Q: What does r2SCAN+rVV10 give for orthorhombic germanium(II) sulfide?
A: The volume is 21.1 Å³ per atom.
In the lab, it shows a volume of 20.48 Å³/atom (diffraction).

Task: estimate the r2SCAN+rVV10 result for CoGeNS2 (P2_1/c, #14).
Answer: volume 14.9 Å³ per atom

Task: estimate the DFT (r2SCAN) result for Al2Fe2Ge (I4/mmm, #139).
Answer: volume 12.5 Å³ per atom

Task: estimate the r2SCAN+rVV10 result for Na2TeI6 (Fddd, #70).
Answer: volume 39.1 Å³ per atom

Task: estimate the DFT (PBEsol) result for Ni3Co3C (P-3m1, #164).
Answer: volume 9.9 Å³ per atom

Q: What does DFT (r2SCAN) give for BeY2O4 (I4/mmm, #139)?
A: The volume is 10.3 Å³ per atom.
Experiment gives BeY2O4 (Pnma) a volume of 12.98 Å³/atom (diffraction).

Task: estimate the DFT (r2SCAN) result for Ba2Ag4O3 (Immm).
Answer: volume 18.2 Å³ per atom

Q: What does DFT (r2SCAN) give for In5Ge3 (P2_1/m, #11)?
A: The volume is 26.0 Å³ per atom.

Q: What does DFT (r2SCAN) give for TaLaBaO5 (P2_1/c, #14)?
A: The volume is 15.3 Å³ per atom.

Q: What does r2SCAN+rVV10 give for Hf2NiGeTe5 (R-3m, #166)?
A: The volume is 27.1 Å³ per atom.

Task: estimate the r2SCAN+U result for KCoC2O6 (R-3, #148).
Answer: volume 11.5 Å³ per atom

Task: estimate the r2SCAN+rVV10 result for Cr2InBS6 (C2/m, #12).
Answer: volume 18.9 Å³ per atom

Q: What does DFT (r2SCAN) give for Cr2InAs3 (P-6m2)?
A: The volume is 18.7 Å³ per atom.

Q: What does hybrid DFT (HSE06) give for MoCa3O5 (C2/m, #12)?
A: The volume is 13.3 Å³ per atom.

Q: What does r2SCAN+rVV10 give for Pd3RuP5 (P6_3/mmc, #194)?
A: The volume is 16.4 Å³ per atom.

Q: What does DFT (r2SCAN) give for Mn3VTiZr (R3m, #160)?
A: The volume is 15.7 Å³ per atom.

Task: estimate the DFT (r2SCAN) result for Sc7N (P21).
Answer: volume 21.7 Å³ per atom

Task: estimate the r2SCAN+U result for Ti2Zn2O5 (C2/m, #12).
Answer: volume 11.9 Å³ per atom

Task: estimate the r2SCAN+U result for ReTi8Ba5O23 (P1, #1).
Answer: volume 12.3 Å³ per atom

Q: What does DFT (r2SCAN) give for ScNi4P2 (P42/mnm)?
A: The volume is 12.0 Å³ per atom.

Q: What does DFT (r2SCAN) give for Sr2Nb2O5 (P4/mmm)?
A: The volume is 14.3 Å³ per atom.

Q: What does DFT (r2SCAN) give for Pd9V2Ti (P-3m1, #164)?
A: The volume is 14.7 Å³ per atom.

Task: estimate the DFT (r2SCAN) result for V2NdBaO6 (P4/mmm, #123).
Answer: volume 11.8 Å³ per atom

Task: estimate the DFT (r2SCAN) result for baria (R3c, #161).
Answer: volume 21.9 Å³ per atom